Calculated properties

[r²SCAN] Y9In3N2 (yttrium indium nitride) (space group P-3m1, no. 164): magnetisation = 0.064 T, spin polarisation at Fermi level = 30 %
[r²SCAN] Nb2Co7 (space group Fmmm): magnetisation = 1.03 T, spin polarisation at Fermi level = -44 %
[r2SCAN+U] rhombohedral La2NiMnO6: magnetisation = 0.50 T; vs measured: La2NiMnO6 (P21/c): saturation moment per atom = 0.42 μB (polycrystal, magnetization at 5 K)
[r²SCAN] K3GdSi2O7 (space group P63/mcm, no. 193): magnetisation = 0.40 T